First-principles data

| Compound | Symmetry | Case | Functional | Remark | Result | measured |
|---|---|---|---|---|---|---|
| WCdCa₂O₆ | No. 146 | - | HSE06 hybrid DFT | - | calculated band gap 4.67 eV | - |
| BiInHgSe | No. 160 | - | GGA-PBEsol | - | calculated band gap 0.00 eV | - |
| Mg₃BeTe₃S | No. 8 | - | HSE06 hybrid DFT | - | calculated smallest direct gap 2.864 eV | - |
| Cr₂Ta | No. 227 | uniaxially strained by +2% along [111] | DFT-LDA | - | density of states within about 0.2 eV of the Fermi level 1.061 states/eV per atom | - |
| InFe₂Ti | No. 225 | - | GGA-PBEsol | - | lattice constant a 5.991 Å; density 8.476 g/cm³; mean distance to the nearest neighbour 2.594 Å; mean distance from In to its 8 nearest neighbours 2.594 Å | - |
| TaOs3 | Pm-3m | - | r2SCAN meta-GGA | - | density 20.95 g/cm³; mean distance to the nearest neighbour 2.762 Å; lattice constant a 3.906 Å; mean distance from the Os site to its 12 nearest neighbours 2.762 Å | - |
| ordered In₀.₂₅Ga₀.₇₅Sb₀.₅As₀.₅ | No. 38 | - | HSE06 hybrid DFT | without LO-TO splitting | highest zone-center phonon 236 cm⁻¹ | - |
| PtCaO₃ | No. 63 | - | r²SCAN+D3(BJ)-ATM | - | volume 11.3 Å³ per atom | volume = 11.40 Å³/atom (diffraction) |
| AlB2-type WB₂ | - | - | DFT-LDA | - | volume 8.5 Å³ per atom | volume = 8.03 Å³/atom (diffraction) |
| ZnAl₂GeN₄ | No. 82 | - | GGA-PBEsol | without LO-TO splitting | highest zone-center phonon 721 cm⁻¹ | - |
| TiRuAl2 | F-43m | - | r2SCAN meta-GGA | - | volume 14.3 Å³ per atom | - |
| YSF | No. 62 | - | GGA-PBEsol | - | density 3.874 g/cm³; mean distance to the nearest neighbour 2.408 Å; lattice constant a 11.44 Å; lattice constant b 3.962 Å; lattice constant c 5.296 Å; mean distance from the S site to its 5 nearest neighbours 2.793 Å | YSF (hexagonal β, P63/mmc): density = 3.97 g/cm³ (X-ray density) |